Q: What does r2SCAN give for Sr2Ag4InGe3 (space group P-4m2, #115)?
A: The volume per atom is 22.5 Å³ per atom.

Task: estimate the r2SCAN result for VNiRhZn (space group P4mm).
Answer: volume per atom 12.8 Å³ per atom

Q: What does r2SCAN+U give for K5PuO6 (space group C2/m, #12)?
A: The volume per atom is 17.8 Å³ per atom.

Task: estimate the r2SCAN+rVV10 result for C7H6N4NiS2 (space group P21/c, #14).
Answer: volume per atom 13.1 Å³ per atom

Task: estimate the r2SCAN result for Li3Zr4F19 (space group P-1).
Answer: volume per atom 13.2 Å³ per atom
Experimentally, it has a volume of 13.19 Å³/atom (294 K, diffraction).

Q: What does r2SCAN give for Ba2EuUO6 (space group P21/c, #14)?
A: The volume per atom is 17.0 Å³ per atom.

Q: What does r2SCAN give for Rb2NaPdF6 (space group I4/mmm, #139)?
A: The volume per atom is 15.6 Å³ per atom.

Q: What does r2SCAN give for NdCoSb2 (space group P4/nmm, #129)?
A: The volume per atom is 23.7 Å³ per atom.

Task: estimate the r2SCAN result for Y2Sc3Pt4 (space group P21/c, #14).
Answer: volume per atom 20.6 Å³ per atom

Task: estimate the r2SCAN result for Sc3Rh3Ga8 (space group Immm).
Answer: volume per atom 16.7 Å³ per atom

Task: estimate the r2SCAN+U result for BaYNiO4 (space group I4mm, #107).
Answer: volume per atom 13.2 Å³ per atom

Task: estimate the r2SCAN result for Ba3ScGa2O8 (space group C2/m, #12).
Answer: volume per atom 15.5 Å³ per atom

Q: What does r2SCAN give for Rh2Ga5 (space group C2/c, #15)?
A: The volume per atom is 15.9 Å³ per atom.

Q: What does r2SCAN give for SrTiSi2O7 (space group Cmcm, #63)?
A: The volume per atom is 12.5 Å³ per atom.

Task: estimate the r2SCAN result for BaAu3 (space group R-3m, #166).
Answer: volume per atom 26.3 Å³ per atom

Task: estimate the r2SCAN+rVV10 result for Cd4AsTe2I (space group I-42m, #121).
Answer: volume per atom 33.9 Å³ per atom

Task: estimate the r2SCAN result for CaBi2SnO6 (space group R3).
Answer: volume per atom 14.8 Å³ per atom

Q: What does r2SCAN+rVV10 give for C5H6CdCl3N3O2 (space group C2/c, #15)?
A: The volume per atom is 12.9 Å³ per atom.
Experiment gives it a volume of 13.59 Å³/atom (150 K, diffraction).

Q: What does r2SCAN+U give for V2(PO4)(P2O7) (space group P-1, #2)?
A: The volume per atom is 12.3 Å³ per atom.

Q: What does r2SCAN give for BaAu2Si (space group I-42d)?
A: The volume per atom is 29.2 Å³ per atom.

Task: estimate the r2SCAN result for Y3In4 (space group R-3, #148).
Answer: volume per atom 26.2 Å³ per atom

Q: What does r2SCAN give for YBi3Mo2O12 (space group C2/c, #15)?
A: The volume per atom is 14.4 Å³ per atom.

Q: What does r2SCAN give for Tl2OsCl2F4 (space group C2/m)?
A: The volume per atom is 22.5 Å³ per atom.

Task: estimate the r2SCAN result for NaEuCr2O8 (space group I-4, #82).
Answer: volume per atom 12.3 Å³ per atom